At the PBE+D3(BJ) level, ordered InSbSe0.5Te2.5 [No. 8] shows a volume of 30.1 Å³ per atom.

According to DFT (PBE), Sr2TiRuO6 [I4/m] has a volume of 12.3 Å³ per atom.

According to MACE-MPA-0 (machine-learned potential), Y2ScBN4 [Cm] has a volume of 17.6 Å³ per atom.

Experiment gives Te2GeO6 (P21/c) a volume of 14.81 Å³/atom (293 K, diffraction). At the DFT (PBEsol) level, Te2GeO6 [No. 14] shows a volume of 14.7 Å³ per atom.

Experiment gives unstrained AlNaK2F6 (Fm-3m) a volume of 13.36 Å³/atom (diffraction). According to DFT (PBE), elpasolite (AlNaK2F6) (-2% isotropic strain within the (111) plane) has a volume of 13.8 Å³ per atom.

At the DFT (r2SCAN) level, Cu6SbAsSe8 [No. 38] (+1.5% isotropic strain within the (001) plane) shows a volume of 22.3 Å³ per atom.

According to PET-OMat-S (machine-learned potential), ZrNbN2 [P-6m2] (+3.6% uniaxial strain along [11-20]) has a volume of 11.7 Å³ per atom.

In the lab, unstrained Al4CoLa (Pmma) shows a volume of 18.40 Å³/atom (diffraction). According to CHGNet 0.3.0 (machine-learned potential), Al4CoLa [No. 51] (-1.6% axial strain in the [001] direction) has a volume of 18.3 Å³ per atom.

According to rigid-ion Morse (force field), ordered Sn0.5Si0.5O2 [No. 31] (-1.2% isotropic strain within the (001) plane) has a volume of 10.0 Å³ per atom.

According to DFT (PBE), MnNa5O4 [No. 31] (AFM, alternating (001) planes) has a volume of 13.9 Å³ per atom.

According to DFT (PBEsol), TaTi2HfSi4 [No. 47] (external pressure of 16 GPa) has a volume of 13.9 Å³ per atom.

According to DFT-LDA, ordered CrW0.5Mo0.5N2 [No. 156] has a volume of 8.8 Å³ per atom.

According to rigid-ion Morse (force field), ordered Ba0.5Ca0.5TiO3 [No. 6] (remark: doubtful) has a volume of 12.1 Å³ per atom.

In experiments on unstrained TiBaO3 (Pm-3m), the volume is 12.86 Å³/atom (diffraction). At the PET-OMAD-S+D3(BJ) (machine-learned potential) level, cubic TiBaO3 [No. 221] (+1% axial strain in the [110] direction) shows a volume of 12.4 Å³ per atom.

According to DFT (PBE), Zn2HfSnO6 [R3] has a volume of 11.8 Å³ per atom.

As measured, unstrained Te (P3121) has a volume of 33.99 Å³/atom (diffraction). At the PBE+D3(BJ) level, trigonal Te [P3221] (+1% uniaxial strain along [1-100]) shows a volume of 32.2 Å³ per atom.